DFT results

* Zn2SiO4 (R-3): rev-vdW-DF2 lattice constant a 14.030 Å, unit-cell parameter c 9.355 Å; vs measured: a = 13.96, c = 9.35 Å (S1_3 type)
* corundum-type Nb₂Mg₄O₉: HSE06 electronic dielectric constant 3.63
* Nd₃Te₄ (I4̄3d): revTPSS (remark: 4f moments left out) net magnetization 0.00 Bohr magnetons per atom
* monoclinic WO2 (P21/c): PET-OMATPES (a learned potential that was trained on r²SCAN), at its own relaxed structure and not DFT's E_f -2.00 eV atom⁻¹; vs measured: formation enthalpy -589.5 kJ/mol, or -2.037 eV/atom (monoclinic, 298 K)
* C15 Fe₂Y (Fd3̄m): PBE m_spin(Y) 0.32 Bohr magnetons
* zinc indium telluride (I4̄): BEEF-vdW computed energy band gap 0.80 eV; vs measured: band gap 1.4 eV (indirect, photoconductivity)
* L12 trinickel aluminide: PBEsol E_f -0.45 eV atom⁻¹; vs measured: formation enthalpy -153 kJ/mol (298 K, Knudsen effusion mass spectrometry)
* cubic cobalt diselenide (Pa3̄): AM05 m_spin(Co) 0.00 Bohr magnetons
* CsCl-type AgLa (Pm3̄m): r²SCAN+rVV10 V/N 27.2 Å^3/atom; vs measured: volume 26.58 Å³/atom (diffraction)
* D022 TaAl3 (I4/mmm): PBEsol V/N 15.6 Å^3/atom; vs measured: volume 15.75 Å³/atom (293 K, diffraction)
* C15 V₂Ta: LDA shear modulus (isotropic average) 36.5 GPa, Young's modulus (isotropic average) 104 GPa, polycrystalline Poisson's ratio ν 0.423, stiffness matrix element C11 284 GPa, stiffness matrix element C12 193 GPa, stiffness matrix element C13 193 GPa; vs measured: shear modulus 47.8 GPa (10 K, resonant ultrasound spectroscopy), Poisson's ratio 0.375 (300 K, resonant ultrasound spectroscopy); V2Ta (alloy, Im-3m): Young's modulus 143.8 GPa (295 K, resonant ultrasound spectroscopy)
* BaYb2CuO5 (Pnma): PBE+D3 lattice constant a 12.033 Å, b 5.596 Å, unit-cell parameter c 7.133 Å; vs measured: a = 12.065, b = 5.615, c = 7.057 Å (diffraction, on the paper's own axes)